DFT results

Compound & Space group & Case & Functional & Remark & Mean atomic volume [Å3/atom] & observed \\
\hline
In3GaAs2Sb2 & Pmm2, no. 25 & - & r²SCAN & - & 30.2 & - \\
In8Al & I4/mmm, no. 139 & - & DFT-LDA & - & 23.9 & - \\
Fe3Pt2Pd & Imma, no. 74 & ferromagnetic & r²SCAN & - & 13.8 & - \\
Cu2InGaO4 & R-3m, no. 166 & - & r²SCAN & - & 12.3 & - \\
Mo3Ru3Ga2 & R3m, no. 160 & - & r²SCAN+SOC & - & 14.4 & - \\
Ti2TaNbRu2Al10 & I4/mmm, no. 139 & - & r²SCAN & - & 15.3 & - \\
BaLaFeTaO6 & Cm, no. 8 & - & GGA-PBEsol & - & 13.0 & - \\
Pb3SnS4 & C2/c & - & HSE & - & 26.1 & - \\
BaCu3O4 & Cmmm, no. 65 & +0.75% uniaxial deformation along [001] & r²SCAN & - & 15.0 & unstrained BaCu3O4 (Cmmm): volume = 14.80 Å³/atom (diffraction) \\
Pd3In4 & C2/m, no. 12 & - & SevenNet-0 (machine-learned potential) & - & 21.1 & - \\
C8H4As2 & P21/c, no. 14 & at a pressure of 1.5 GPa & r²SCAN+D3(BJ) & doubtful: the cell isn't fully relaxed & 13.1 & - \\
La4Al3InO12 & P-1, no. 2 & - & MACE-MPA-0 (machine-learned potential) & - & 12.0 & - \\
Cs2H2SSe & P-1, no. 2 & P-1 ordering, 0% unlike pairs & r²SCAN & doubtful: a label or description may not fit the structure that was computed & 32.4 & - \\
TaNbMo2 & Pmmm, no. 47 & (010) in-plane biaxial strain of -2% & GGA-PBEsol & - & 16.0 & - \\
Pd2Ge3 & P63/mmc & - & rVV10 & - & 18.5 & - \\
Mg2Al & C2/c, no. 15 & - & OFR2 & - & 19.7 & - \\
CSe2 & P42/mnm & at 6 GPa & r²SCAN+D3(BJ) & - & 21.6 & - \\
SbNO & I212121, no. 24 & - & SevenNet-l3i5 (machine-learned potential) & - & 20.5 & - \\
Ta4Co7Ag & R-3m & -1% uniaxial strain along [1-100] & MACE-MPA-0 (machine-learned potential) & - & 13.3 & - \\
Au2ZnSiSe4 & Pmn21, no. 31 & -3% uniaxial deformation along [001] & MACE-MPA-0+D3(BJ) (machine-learned potential) & - & 22.8 & - \\
Ru2IrCo3Ni2 & Pmmm, no. 47 & (001) in-plane biaxial strain of +0.75% & PET-OMat-S (machine-learned potential) & - & 12.2 & - \\
InAl3P4 & Amm2, no. 38 & - & GFN1-xTB (tight binding) & - & 22.7 & - \\
W4Se5O3 & Cm & - & rev-vdW-DF2 & - & 17.5 & - \\
Li2HgSiSSe3 & Cm, no. 8 & - & GGA-PBEsol & - & 22.9 & - \\
Zn3Cd5S8 & Pm, no. 6 & - & GGA-PBEsol & - & 22.6 & - \\
Ca2Ag7AuP4 & Pm & - & SevenNet-l3i5 (machine-learned potential) & - & 19.2 & - \\
AlGa3P2As2 & R3m & - & DFT-LDA & - & 21.2 & - \\
Au2Ag3 & P2/m & - & MS-PBEl & - & 17.1 & - \\
SrMoSe3 & Pm-3m & - & HSE & - & 24.7 & - \\
beta-PbO2 & P42/mnm & -0.5% biaxial strain in the (110) plane & GGA-PBEsol & - & 14.0 & unstrained PbO2 (P42/mnm): volume = 13.87 Å³/atom (diffraction) \\
Ta2ZnC & R-3m, no. 166 & - & r²SCAN+SOC & - & 14.2 & - \\
SrNiSn2Ge & I4mm, no. 107 & - & SG4 & - & 22.1 & - \\